FeNi$_{3}$ [P4/mmm] by rVV10 (remark: not the ground state) -> V/N 11 Å³ per atom [experiment: FeNi3 (Pm-3m): volume 11.14 Å³/atom (diffraction)]
Ge$_{2}$SiC [P-4m2], uniaxial strain ε = +2.25% along [110] by PBEsol -> V/N 16 Å³ per atom
MgAuP [P4/nmm] by TM -> V/N 17 Å³ per atom
magnesium orthovanadate (Mg$_{3}$V$_{2}$O$_{8}$) [Cmce] by r²SCAN+rVV10 -> V/N 11 Å³ per atom
SbNbO$_{4}$ [Cmc2$_{1}$], under biaxial strain of -1.6% in the (001) plane by HSE06 -> V/N 14 Å³ per atom [experiment: unstrained SbNbO4 (Pna21): volume 13.47 Å³/atom (diffraction)]
LaNi$_{2}$PN [Cmcm] by SevenNet-l3i5 (machine-learned potential) -> V/N 14 Å³ per atom
CuSnSbTe [R3m] by MS-PBEl -> V/N 30 Å³ per atom
ordered FrTlI$_{1.5}$Br$_{0.5}$ [Pm] by PBEsol -> V/N 47 Å³ per atom